DFT results

Formula, Symmetry, System, Theory, Remark, Formation energy from the elements [eV per atom], measured
ordered TiS₀.₂₅Se₀.₂₅Te₁.₅, Pm, -, rev-vdW-DF2, -, -0.75, -
ordered MgSn₀.₅Ge₀.₅O₃, R3, -, AM05, -, -2.05, -
hexagonal Ge₂Sb₂Te₅, -, -, LDA, doubtful: it includes the strain energy of another functional's geometry, -0.06, "formation enthalpy -96.16 kJ/mol (layered tetradymite-like, 298 K, silver-saturated, extrapolated from 455-505 K, EMF of galvanic cells)"
2H-SiC, -, started as wurtzite, optB88-vdW, doubtful: it includes the strain energy of another functional's geometry, -0.31, SiC (phase not stated): formation enthalpy -0.347 eV/atom (298 K)
HfZrNbN₃, P2₁/m, -, PET-OMat-S (machine-learned potential), -, -1.55, -
ordered K₀.₅Na₀.₅NbO₃, R3m, -, GGA-PBEsol, doubtful: it includes the strain energy of another functional's geometry, -2.58, -
ordered NbS₁.₅Se₀.₅, P3m1, -, LDA, doubtful: it includes the strain energy of another functional's geometry, -1.15, -
PtAgRu₃, R3m, -, LDA, -, 0.22, -
GaVO₄, Cmmm, -, AM05, doubtful: it includes the strain energy of another functional's geometry, -2.17, -
RuCoNiSi6, P3m1, -, r2SCAN+rVV10, -, -0.37, -
TaWC₂, C2/m, -, MACE-MPA-0 (machine-learned potential), -, -0.23, -
KTi2TaO6, P4mm, -, GGA-PBE, not the ground state, -2.58, -
NiAl, P2₁3, -, PET-OMat-S (machine-learned potential), -, -0.64, "NiAl (cubic, Pm-3m): formation enthalpy -0.6136 eV/atom (298 K)"
SrAl2TiO6, P4/mmm, -, GGA-PBE, doubtful: it includes the strain energy of another functional's geometry, -2.60, -
Sc₂InC MAX phase, -, -, GGA-PBE, doubtful: it includes the strain energy of another functional's geometry, -0.60, -
CaCo₂ZrO₆, R32, -, GGA-PBEsol, -, -2.14, -
ZrSiO₄, P4̄m2, -, GGA-PBEsol, -, -2.66, "ZrSiO4 (I41/amd): formation enthalpy -2024 kJ/mol (298 K, NIST-JANAF thermochemical tables)"
Li4NBr, P-43m, -, revPBE, -, -0.53, -
ordered GeS₀.₅Se₀.₂₅Te₀.₂₅, Pm, -, GGA-PBE, doubtful: it includes the strain energy of another functional's geometry, -0.18, -
LuMnCo, Imma, -, GGA-PBEsol, not the ground state, -0.17, -
HfSn₂O₆, I4/mmm, -, r²SCAN, doubtful: it includes the strain energy of another functional's geometry, -2.35, -
SrF₂, Pmc2₁, -, GGA-PBE, -, -3.74, SrF2 (Fm-3m): formation enthalpy -1214.6 kJ/mol (298 K)
Bi₅SbSe₄Te₅, Cm, -, r2SCAN+D4, doubtful: it includes the strain energy of another functional's geometry, -0.30, -
InGa₃Al₃P₇, Cm, -, GGA-PBEsol, -, -0.44, -
PtTe, P63/mmc, -, SevenNet-0 (machine-learned potential), -, -0.26, -
ErV₆Sn₆, Cmcm, -, GGA-PBE, -, -0.22, -
NaCr₈O₁₃, R3̄, -, PBE+U, -, -2.21, -
InAg3O2, Cmme, -, GGA-PBEsol, -, -0.18, -
ordered InTe₀.₅Se₀.₅, R3m, -, PBE+D3(BJ), -, -0.36, -
ordered InGa₀.₅Al₀.₅O₃, R3, -, GGA-PBEsol, -, -2.05, -
NaScHf₂O₆, Amm2, -, GGA-PBE, -, -3.11, -
Ba₂SrTi₃O₉, P4mm, -, MACE-MPA-0 (machine-learned potential), -, -3.25, -